## YTiNb26V26C54 (P-3m1)
PBEsol results
volume per atom: 10 A^3/atom

## Li4YbZn (P-6m2, hexagonal)
r²SCAN results
volume per atom: 20 A^3/atom

## Ca2La2NiO6(O2) (P21/c, monoclinic)
HSEsol results
volume per atom: 12 A^3/atom

## pyrochlore Bi2Zr2O7
r²SCAN results
volume per atom: 14 A^3/atom

## RaSiC3 (P6/mmm, hexagonal)
r²SCAN results
volume per atom: 17 A^3/atom

## Ni2MnO3 (Fm-3m, cubic)
HSE06 results
volume per atom: 10 A^3/atom

## La2Nd4SiTe5 (P-3m1)
rev-vdW-DF2 results
volume per atom: 32 A^3/atom

## SrRh2B2 (Fddd)
r²SCAN results
volume per atom: 15 A^3/atom
experimental value: volume = 15.02 Å³/atom (diffraction)